First-principles data

[GGA-PBEsol] rhombohedral Sb (R-3m): lattice constant a = 4.320 Å, lattice constant c = 11.07 Å, density = 6.780 g/cm³, mean distance to the nearest neighbour = 2.926 Å, shortest distance from Sb to its first shell of neighbours = 2.926 Å, longest distance from Sb to its first shell of neighbours = 3.300 Å; vs observed: a = 4.309, c = 11.273 Å (298 K), density = 6.62 g/cm³ (trigonal, 293 K)
[HSE06@PBE] rock-salt NaCl (Fm-3m): calculated smallest direct gap = 6.460 eV; vs observed: band gap = 9.0 eV (approximate, optical absorption)
[r²SCAN] trigonal ScGaN₂ (P3m1, #156), under biaxial strain of -1% in the (0001) plane: volume = 12.9 Å³/atom
[rSCAN] cubic InW (Pm3̄m, #221): density of states within about 0.4 eV of the Fermi level = 0.898 states/eV per atom
[GGA-PBEsol] trigonal ZrSiC₂ (P3m1, #156) (remark: doubtful): mean electron mass = 0.23 m_e
[r²SCAN] trigonal SiGe (P3̄m1, #164), under biaxial strain of +3% in the (0001) plane: strain normal to the (0001) plane = -0.732 %
[GGA-PBEsol] cubic NaIn (Fd3̄m, #227): volume = 24.4 Å³/atom; vs observed: volume = 24.63 Å³/atom (diffraction)
[PET-OMAD-S (machine-learned potential)] C (Fd-3m): mean lattice thermal conductivity at 300 K = 1988 W/(m K), mean lattice thermal conductivity at 300 K with a single isotope of each element = 2653 W/(m K); vs observed: thermal conductivity = 2000 W/(m K) (diamond, type I)